{"compound": "Ag7AsS6", "space_group": "P213", "method": "r2SCAN, without spin-orbit coupling, over all directions", "conduction-band effective mass [m0]": 0.31}
{"compound": "scheelite-type CaMoO4", "space_group": "I41/a", "method": "HSE06 with spin-orbit coupling where it matters, over all directions", "conduction-band effective mass [m0]": 2.60}
{"compound": "LiGaS2", "space_group": "Pna21", "method": "r2SCAN+rVV10", "conduction-band effective mass [m0]": 0.47}
{"compound": "orthorhombic perovskite GaNdO3", "method": "HSE06 with spin-orbit coupling where it matters, over all directions", "remark": "without spin-orbit coupling", "conduction-band effective mass [m0]": 0.46}
{"compound": "Zn3MoN4", "space_group": "Pmn21", "method": "HSE06 with spin-orbit coupling where it matters, over all directions", "conduction-band effective mass [m0]": 1.96}
{"compound": "Bi4O11V2", "space_group": "P2_1/c", "method": "HSE06 with spin-orbit coupling where it matters", "conduction-band effective mass [m0]": 1.16}
{"compound": "Bi2O2Se", "space_group": "I4/mmm", "method": "r2SCAN, over all directions", "conduction-band effective mass [m0]": 0.19, "measured": "electron mass = 0.13 m_e (in the basal plane, Shubnikov-de Haas oscillations)"}
{"compound": "Li2S3Zr", "space_group": "C2/m", "method": "r2SCAN+rVV10", "conduction-band effective mass [m0]": 0.59}
{"compound": "clinopyroxene CaGe2O6Zn", "space_group": "C2/c", "method": "HSE06 with spin-orbit coupling where it matters, over all directions", "conduction-band effective mass [m0]": 0.37}
{"compound": "beta-O4SiSr2", "space_group": "P2_1/c", "method": "HSE06 with spin-orbit coupling where it matters, over all directions", "conduction-band effective mass [m0]": 0.43}
{"compound": "calcite-type BO3Sc", "space_group": "R-3c", "method": "HSE06 with spin-orbit coupling where it matters, over all directions", "conduction-band effective mass [m0]": 1.48}
{"compound": "Ba8Nb4O24Ti3", "space_group": "P-3m1", "system": "carriers: electrons", "method": "HSE06 without spin-orbit coupling, over all directions", "conduction-band effective mass [m0]": 1.58}
{"compound": "BiSe2", "space_group": "C2/m", "method": "r2SCAN, over all directions", "conduction-band effective mass [m0]": 0.30}
{"compound": "Be2GeN4Si", "space_group": "I-4", "method": "r2SCAN+rVV10", "conduction-band effective mass [m0]": 0.39}
{"compound": "orthorhombic Ba2O4Si", "space_group": "Pnma", "method": "r2SCAN", "conduction-band effective mass [m0]": 0.78}
{"compound": "BaClO2Sb", "space_group": "Cmcm", "method": "r2SCAN+rVV10", "conduction-band effective mass [m0]": 0.88}